Q: What does r2SCAN meta-GGA give for Ag₃Rb₂KSb₂ (space group R-3m)?
A: The electron band mass is 0.35 mₑ.

Q: What does CAM-B3LYP give for TaLaO₄ (space group Cmc2₁)?
A: The computed band gap is 8.11 eV.

Q: What does GGA-PBEsol give for CuAsSe (space group P-3m1)?
A: The cell volume per atom is 21.1 Å³/atom.
Measurements on CuAsSe (Pbcn) find a volume of 21.29 Å³/atom (diffraction).

Task: estimate the optPBE-vdW result for Ti₃O (space group Cmmm).
Answer: cell volume per atom 13.6 Å³/atom
As measured, Ti3O (P-31c) has a volume of 13.72 Å³/atom (diffraction).